Calculated properties

## LiAgSc₂Se₄ (I4̄, no. 82)
r2SCANh results
calculated band gap: 2.7 eV

## ordered Zr₀.₅Ti₀.₅V₂Ge₂ (P4/m, no. 83)
r2SCAN+rVV10 results
calculated band gap: 0.0 eV

## K₂MnHgCl₆ (P1̄, no. 2)
hybrid DFT (HSE06) results
remark: not the ground state; doubtful: the cells may differ in a second way, such as a distortion that only some of them made, so their differences needn't come from the stated change
calculated band gap: 2.5 eV

## Ca3VN3 (Cmcm), (001) surface, 7.5 Å film
HISS results
calculated band gap: 1.0 eV

## Au₃TaSe₂S₂ (Cmm2, no. 35)
DFT-PBEsol results
calculated band gap: 0.4 eV

## Au₃In₅Sn, (010)-cut slab, t_film ≈ 14 Å, surface ∥ parent {110}_cubic, outermost In → Sb
hybrid DFT (HSE06) results
calculated band gap: 0.0 eV

## Y₂Ni₂Cu₃(100) surface (C2/m, no. 12), 13.2-Å-thick slab
rev-vdW-DF2 results
calculated band gap: 0.0 eV

## Ag₂AuIn (Fm3̄m, no. 225)
hybrid DFT (HSE06) results
calculated band gap: 0.0 eV

## CuS₂ (copper disulphide) (R3̄m, no. 166)
DFT-PBEsol results
calculated band gap: 0.0 eV
experiment: CuS2 (pyrite, Pa-3): band gap 0 eV (a metal, no gap)

## ordered W₀.₈Mo₀.₂S₁.₄Se₀.₆ (Cm, no. 8), ultrathin sheet, thickness 1 layer
r2SCAN+D3(BJ) results
calculated band gap: 1.8 eV

## In₃PAs₂ (I4̄m2, no. 119)
hybrid DFT (HSE06) results
calculated band gap: 0.7 eV
experiment: In3PAs2 (alloy, F-43m): band gap 0.7 eV (0 K, transmission edge and photoluminescence)

## NiPS (P21/c), (010) surface, 10.9 Å film
SOGGA results
calculated band gap: 0.0 eV

## ScPtGa (Pnma, no. 62)
hybrid DFT (HSE06) results
calculated band gap: 0.0 eV

## MgNi₂In(101̄0) surface (P6₃/mmc, no. 194), 7.4-Å-thick slab
HSEsol results
calculated band gap: 0.0 eV

## CaRu₂As₂ (I4/mmm, no. 139)
hybrid DFT (HSE06) results
calculated band gap: 0.0 eV

## HfZrMo(100) surface (I4mm, no. 107), 6.7-Å-thick slab
DFT (r2SCAN) results
calculated band gap: 0.0 eV